{"compound": "Na2WTlF6", "space_group": "No. 225", "method": "GGA-PBEsol", "D_calc [g/cm³]": 4.555, "⟨d_NN⟩ [Å]": 2.307, "a-axis length [Å]": 9.281, "average distance from the Na site to its 12 nearest neighbors [Å]": 3.300}
{"compound": "InF3", "space_group": "No. 167", "method": "GGA-PBE", "D_calc [g/cm³]": 4.403, "⟨d_NN⟩ [Å]": 2.106, "a-axis length [Å]": 5.540, "lattice parameter c [Å]": 14.63, "average distance from the In site to its 6 nearest neighbors [Å]": 2.106, "experimental value": "density = 4.39 g/cm³ (hexagonal, 298 K), a = 5.419, c = 14.43 Å (VF3 type)"}
{"compound": "Sn2Ge3C3", "space_group": "No. 6", "method": "GGA-PBE", "D_calc [g/cm³]": 5.944, "⟨d_NN⟩ [Å]": 2.110, "a-axis length [Å]": 4.953, "lattice parameter b [Å]": 3.347, "lattice parameter c [Å]": 8.282, "interaxial angle β in the conventional cell [°]": 91.13}
{"compound": "Sb2Te3", "space_group": "No. 166", "method": "PBE+D3(BJ)", "D_calc [g/cm³]": 6.614, "⟨d_NN⟩ [Å]": 3.035, "a-axis length [Å]": 4.274, "lattice parameter c [Å]": 29.81, "average distance from the Sb site to its 6 nearest neighbors [Å]": 3.078, "experimental value": "density = 6.47 g/cm³ (trigonal), a = 4.264, c = 30.458 Å"}
{"compound": "Sn3SiO8", "space_group": "No. 47", "method": "GGA-PBEsol", "D_calc [g/cm³]": 6.353, "⟨d_NN⟩ [Å]": 1.949, "a-axis length [Å]": 3.097, "lattice parameter b [Å]": 6.520, "lattice parameter c [Å]": 6.631, "average distance from the Si site to its 6 nearest neighbors [Å]": 1.903}
{"compound": "zinc-blende HgSe", "space_group": "No. 216", "method": "GGA-PBEsol", "D_calc [g/cm³]": 8.021, "⟨d_NN⟩ [Å]": 2.659, "a-axis length [Å]": 6.140, "average distance from the Hg site to its 4 nearest neighbors [Å]": 2.659, "experimental value": "density = 8.26 g/cm³ (298 K), a = 6.085 Å (tiemannite, synthetic, X-ray diffraction)"}
{"compound": "MoRu", "space_group": "No. 123", "method": "GGA-PBE", "D_calc [g/cm³]": 11.05, "⟨d_NN⟩ [Å]": 2.747, "a-axis length [Å]": 2.774, "lattice parameter c [Å]": 3.847, "average distance from the Mo site to its 14 nearest neighbors [Å]": 2.912}
{"compound": "CuZn5O6", "space_group": "P-4m2", "method": "GGA-PBE", "D_calc [g/cm³]": 5.470, "⟨d_NN⟩ [Å]": 1.997, "a-axis length [Å]": 3.264, "lattice parameter c [Å]": 13.86, "average distance from the Cu site to its 4 nearest neighbors [Å]": 1.991}
{"compound": "Ga4P3F3", "space_group": "No. 5", "method": "GGA-PBE", "D_calc [g/cm³]": 4.029, "⟨d_NN⟩ [Å]": 2.098, "a-axis length [Å]": 11.17, "lattice parameter b [Å]": 5.819, "lattice parameter c [Å]": 6.031, "interaxial angle β in the conventional cell [°]": 115.6}
{"compound": "Li3PS2Se2", "space_group": "No. 113", "system": "29% unlike-species pairs, Cmm2 ordering", "method": "GGA-PBE", "remark": "doubtful: the cells may differ in a second way, such as a distortion that only some of them made, so their differences needn't come from the stated change", "D_calc [g/cm³]": 2.632, "⟨d_NN⟩ [Å]": 2.291, "a-axis length [Å]": 6.166, "lattice parameter c [Å]": 9.088}
{"compound": "Cd2SSe", "space_group": "No. 156", "method": "DFT-LDA", "D_calc [g/cm³]": 5.435, "⟨d_NN⟩ [Å]": 2.537, "a-axis length [Å]": 4.170, "lattice parameter c [Å]": 13.63, "average distance from the Cd site to its 4 nearest neighbors [Å]": 2.555}
{"compound": "ScGa2N3", "space_group": "No. 44", "method": "GGA-PBEsol", "D_calc [g/cm³]": 5.100, "⟨d_NN⟩ [Å]": 1.970, "a-axis length [Å]": 3.258, "lattice parameter b [Å]": 9.832, "lattice parameter c [Å]": 4.603, "average distance from the Sc site to its 4 nearest neighbors [Å]": 2.075}
{"compound": "LuGaO3", "space_group": "No. 12", "method": "GGA-PBE", "D_calc [g/cm³]": 8.021, "⟨d_NN⟩ [Å]": 1.997, "a-axis length [Å]": 11.32, "lattice parameter b [Å]": 3.210, "interaxial angle β in the conventional cell [°]": 105.2, "average distance from the Lu site to its 6 nearest neighbors [Å]": 2.217, "experimental value": "LuGaO3 (phase not stated): density = 8.8 g/cm³"}
{"compound": "Ta", "space_group": "Im-3m", "system": "+1.5% biaxial strain in the (110) plane", "method": "r²SCAN", "D_calc [g/cm³]": 16.38, "⟨d_NN⟩ [Å]": 2.848, "d_min(Ta–first shell) [Å]": 2.848, "first-shell Ta bond distance (max.) [Å]": 2.908, "strain perpendicular to the (110) plane [%]": -1.636, "experimental value": "unstrained Ta (bcc, Im-3m): density = 16.7 g/cm³ (293 K)"}
{"compound": "CuInO2", "space_group": "No. 187", "method": "GGA-PBEsol", "D_calc [g/cm³]": 6.622, "⟨d_NN⟩ [Å]": 2.156, "a-axis length [Å]": 3.735, "lattice parameter c [Å]": 4.366, "average distance from the In site to its 5 nearest neighbors [Å]": 2.167}
{"compound": "wurtzite InSb", "method": "DFT-LDA", "D_calc [g/cm³]": 5.879, "⟨d_NN⟩ [Å]": 2.787, "a-axis length [Å]": 4.543, "lattice parameter c [Å]": 7.479, "average distance from the Sb site to its 4 nearest neighbors [Å]": 2.789, "experimental value": "InSb (F-43m): density = 5.78 g/cm³ (300 K); InSb (P63mc): a = 4.571, c = 7.522 Å (nanostructure, X-ray diffraction)"}